DFT (r2SCAN) gives Sc5As2 in C2/c (no spin) an E_f of -0.9 eV atom⁻¹.
DFT (r2SCAN) gives cubic Sc3Ge in Pm-3m an E_f of -0.5 eV atom⁻¹.
rev-vdW-DF2 predicts that orthorhombic SiAs2 in Pbam has an E_f of -0.1 eV atom⁻¹. In the lab, it shows a formation enthalpy of -11.1 kJ/mol (298 K, direct synthesis drop calorimetry).
DFT (r2SCAN) gives hexagonal Ce3HfSb5 in P63/mcm an E_f of -1.1 eV atom⁻¹.
DFT (r2SCAN) gives rhombohedral La2PtAl6Ge4 in R-3m an E_f of -0.7 eV atom⁻¹.
DFT (PBEsol) predicts that orthorhombic LiY6Ni2 in Immm has an E_f of -0.2 eV atom⁻¹.
hybrid DFT (HSE06) predicts that rhombohedral Zn2ScSbO6 in R3 has an E_f of -2.0 eV atom⁻¹.
DFT (r2SCAN) gives cubic Ti3SnO in Pm-3m an E_f of -1.3 eV atom⁻¹.